{"formula": "InZnMg3", "sg": "C2/m", "case": "neutral Mg vacancy (next to 3 In, 7 Mg and 3 Zn), supercell size: 30 atoms", "xc": "GGA-PBEsol", "DOS within ~0.4 eV of E_F [states/eV per atom]": 0.383}
{"formula": "MgHf2In3", "sg": "Cmmm", "case": "Al substituting for Mg, 1 in 6", "xc": "mBEEF", "DOS within ~0.4 eV of E_F [states/eV per atom]": 0.388}
{"formula": "PdTiP", "sg": "Pnma", "xc": "HSE12s", "DOS within ~0.4 eV of E_F [states/eV per atom]": 0.501}
{"formula": "AlNb4C2", "sg": "Cmcm", "case": "Sn dopant on an Al site, 1 in every 4 substituted", "xc": "GGA-PBEsol", "remark": "doubtful: it relaxed to a cell whose proportions differ from the given one's by over 8%", "DOS within ~0.4 eV of E_F [states/eV per atom]": 0.446}
{"formula": "Ta6SbAs8P3", "sg": "P1", "case": "close pair", "xc": "HSE", "DOS within ~0.4 eV of E_F [states/eV per atom]": 0.094}
{"formula": "SnMn3", "sg": "P6_3/mmc", "lab value": "ordered moment 3 μB (for Mn, by neutron diffraction)", "xc": "AM05", "DOS within ~0.4 eV of E_F [states/eV per atom]": 1.329, "DOS spin polarization near E_F [%]": 31.58, "largest on-site spin moment [μB]": 1.638}
{"formula": "MoVSe2Te2", "sg": "P-6m2", "case": "Ga substituting for V, 1 in 4", "xc": "r2SCAN+D3(BJ)", "DOS within ~0.4 eV of E_F [states/eV per atom]": 0.453, "DOS spin polarization near E_F [%]": 21.48, "largest on-site spin moment [μB]": 1.383}
{"formula": "GaY3N", "sg": "R-3m", "case": "Al dopant on a Ga site, 1 in every 7 substituted", "xc": "GGA-PBEsol", "DOS within ~0.4 eV of E_F [states/eV per atom]": 0.362}
{"formula": "Pt5Pu", "sg": "F-43m", "xc": "GGA-PBEsol", "remark": "not the ground state", "DOS within ~0.4 eV of E_F [states/eV per atom]": 1.735, "DOS spin polarization near E_F [%]": 62.12, "largest on-site spin moment [μB]": 4.542}
{"formula": "Ir3Ca5O12", "sg": "P-62m", "xc": "HISS", "DOS within ~0.4 eV of E_F [states/eV per atom]": 0.207}
{"formula": "Rh3Ru4", "sg": "P6_3/m", "case": "neutral antisite Rh on the Ru sublattice (next to 5 Rh and 7 Ru), supercell size: 28 atoms", "xc": "r2SCAN+SOC", "DOS within ~0.4 eV of E_F [states/eV per atom]": 1.049}
{"formula": "Al6Ni2Co3Rh", "sg": "Fmmm", "case": "Ag dopant on a Ni site, 1 in every 4 substituted", "xc": "r2SCAN+rVV10", "DOS within ~0.4 eV of E_F [states/eV per atom]": 0.284, "DOS spin polarization near E_F [%]": 21.47, "total magnetization of the cell [μB]": 6.401, "largest on-site spin moment [μB]": 1.200}
{"formula": "RhTi2", "sg": "I4/mmm", "case": "Pd dopant on a Rh site, 1 in every 9 substituted", "xc": "HSE", "DOS within ~0.4 eV of E_F [states/eV per atom]": 0.381}
{"formula": "Cu3Sn", "sg": "P63/mmc", "xc": "DFT-LDA", "DOS within ~0.4 eV of E_F [states/eV per atom]": 0.266}
{"formula": "MgSc14Hf", "sg": "P4/mmm", "xc": "r²SCAN", "DOS within ~0.4 eV of E_F [states/eV per atom]": 1.607}
{"formula": "Al2GaNiRh2Ti3", "sg": "Amm2", "case": "Nb dopant on a Ti site (site 1 of 2), 16.7% Nb substitution", "xc": "GGA-PBEsol", "DOS within ~0.4 eV of E_F [states/eV per atom]": 0.586}
{"formula": "Mo3WTa", "sg": "I4mm", "xc": "DFT-LDA", "DOS within ~0.4 eV of E_F [states/eV per atom]": 0.459}
{"formula": "LaScGa6", "sg": "P4/mmm", "case": "In substituting for Ga (next to 8 Ga and 4 La), 1 in 24", "xc": "GGA-PBEsol", "DOS within ~0.4 eV of E_F [states/eV per atom]": 0.444}
{"formula": "Ir3MgSr2Sb4", "sg": "C222", "case": "Pd dopant on an Ir site (4-fold site), 1 in every 9 substituted", "xc": "HSE12s", "DOS within ~0.4 eV of E_F [states/eV per atom]": 0.344}
{"formula": "NiCu8Al3", "sg": "C2", "case": "Li substituting for Cu (site 5 of 5), 1 in 32", "xc": "GGA-PBEsol", "DOS within ~0.4 eV of E_F [states/eV per atom]": 0.352}
{"formula": "CaIn3Bi2", "sg": "C2/c", "xc": "HSE", "DOS within ~0.4 eV of E_F [states/eV per atom]": 0.362}
{"formula": "AuCo4Ti", "sg": "F-43m", "case": "Pt dopant on an Au site, 1 in every 4 substituted", "xc": "GGA-PBEsol", "DOS within ~0.4 eV of E_F [states/eV per atom]": 1.287, "DOS spin polarization near E_F [%]": -59.72, "largest on-site spin moment [μB]": 1.368}
{"formula": "NiMo2Ti3", "sg": "P4/mmm", "xc": "GGA-PBEsol", "DOS within ~0.4 eV of E_F [states/eV per atom]": 1.069}
{"formula": "ordered Hf1.5Ti0.5Pd", "sg": "P4mm", "case": "neutral Pd vacancy (13-fold site), supercell size: 24 atoms", "xc": "vdW-DF", "DOS within ~0.4 eV of E_F [states/eV per atom]": 0.800}